{"formula": "SnLi2GeSe4", "sg": "Cm", "xc": "DFT (PBEsol)", "ω_max(Γ) of the simulation cell [cm⁻¹]": 368.7}
{"formula": "C2ClNO", "sg": "P-1", "xc": "r²SCAN+D3(BJ)", "frequency of the lowest Γ-point optical mode (negative values denote imaginary frequencies) [cm⁻¹]": 55.86}
{"formula": "Rh4Mg3CaN4", "sg": "I4/mmm", "xc": "HSE06 hybrid DFT", "calculated energy band gap [eV]": 0.00}
{"formula": "cubic perovskite barium metasilicate", "xc": "RPA@r²SCAN", "E_f [eV atom⁻¹]": -2.80, "observed": "BaSiO3 (P212121): formation enthalpy -1628 kJ/mol (298 K, calorimetry)"}
{"formula": "B2NP", "sg": "I-42d", "xc": "DFT (PBEsol)", "atomic volume [Å³/atom]": 8.5}
{"formula": "V2Rb2Br3Cl3", "sg": "Pm", "xc": "r2SCAN meta-GGA", "remark": "not the ground state; doubtful", "harmonic mean of the directional hole effective masses [mₑ]": 2.732}
{"formula": "ZnLuAg", "sg": "P-62m", "xc": "DFT (PBEsol)", "remark": "without LO-TO splitting", "maximum zone-center phonon frequency (no LO-TO splitting) [cm⁻¹]": 187}
{"formula": "Ni2PdMoGe2", "sg": "P4mm", "case": "uniaxially strained by -1.5% along [001]", "xc": "HSE06 hybrid DFT", "density of states N(E) averaged over approximately E_F ± 0.2 eV [states/eV per atom]": 0.488, "total energy per atom referenced to zero strain [meV per atom]": 1.866, "uniaxial stress (+ tensile, − compressive) [GPa]": -2.917}
{"formula": "LiTl2AlF6", "sg": "Fm-3m", "xc": "WC", "harmonic mean of the directional hole effective masses [mₑ]": 0.996}
{"formula": "MgSrBaSb2", "sg": "Cmc2_1", "xc": "HISS", "calculated smallest valence-to-conduction band gap at the same k-point [eV]": 1.506, "harmonic mean of the directional hole effective masses [mₑ]": 0.372}
{"formula": "Pd2HfMg", "sg": "Fm-3m", "case": "under biaxial strain of +3% in the (111) plane", "xc": "LAK", "atomic volume [Å³/atom]": 18.3}
{"formula": "ZrS2", "sg": "Fd-3m", "xc": "HSE06 hybrid DFT", "frequency of the lowest Γ-point optical mode (negative values denote imaginary frequencies) [cm⁻¹]": 58.72}
{"formula": "IrAl5", "sg": "Pmmm", "case": "+0.8% biaxial strain in the (010) plane", "xc": "MS2", "density of states N(E) averaged over approximately E_F ± 0.2 eV [states/eV per atom]": 0.356}
{"formula": "IrTi3Zr2", "sg": "R-3m", "xc": "r2SCAN meta-GGA", "atomic volume [Å³/atom]": 18.3}
{"formula": "Cu3GaSc2O6", "sg": "C2/m", "xc": "DFT (PBEsol)", "remark": "doubtful: it relaxed to a cell whose proportions differ from the given one's by over 8%", "atomic volume [Å³/atom]": 12.1}
{"formula": "zinc telluride (ZnTe)", "sg": "F-43m", "case": "applied [001]–[110] shear of +1.5%", "xc": "DFT-LDA", "calculated energy band gap [eV]": 0.96, "observed": "unstrained ZnTe (F-43m): band gap 2.39 eV (2 K)"}